With DFT (PBEsol), we obtain for tetragonal Sc₅Co₄Sn (P4/mmm, no. 123) a near-Fermi-level density of states (DOS, window half-width ≈ 0.2 eV) of 0.525 states/eV per atom, a DOS spin polarization near E_F of 6.21 %, a largest on-site spin moment of 0.351 μB, a magnetocrystalline anisotropy energy (positive for an easy axis) of 0.001 meV atom⁻¹, a MAE per unit volume (positive for easy-axis anisotropy) of 0.006 MJ/m³ and a local orbital moment on the most magnetic species of 0.009 μB.
Calculations on Ge4S3Te (Amm2) with PET-MAD-S 1.6 (machine-learned potential) yield a minimum optical phonon frequency ω_min at the Γ point (imaginary modes negative) of -124.6 cm-1.
With r2SCAN meta-GGA, we obtain for monoclinic YVOSe₂ (C2/m, no. 12) (no spin) a computed bandgap of 0.0 eV.
With TM, we obtain for monoclinic RuPd₃Ir₂Si₃ (Cm, no. 8) (remark: doubtful: it includes the strain energy of another functional's geometry) a relative energy E_rel (reference: Amm2 ordering) of 1.037 meV atom⁻¹.
Calculations on antiperovskite Ca₃SnO (Pm3̄m, no. 221) (-0.75% uniaxial strain along [111]) with DFT (PBEsol) yield a mean atomic volume of 22 Å3/atom. In the lab, unstrained Ca3SnO (Pm-3m) shows a volume of 22.59 Å³/atom (diffraction).
With MGGAC, we obtain for C4H24Cl2N8NiO8Se4 (P-1) a computed bandgap of 3.0 eV.
Calculations on hexagonal Mn₃Sn (P6₃/mmc, no. 194) with r2SCAN meta-GGA (remark: doubtful) yield a mean atomic volume of 16 Å3/atom.
Calculations on Y2TiAg6 (P6/mmm) with MACE-MPA-0 (machine-learned potential) (remark: without LO-TO splitting) yield a highest optical phonon frequency at Γ of 180 cm-1.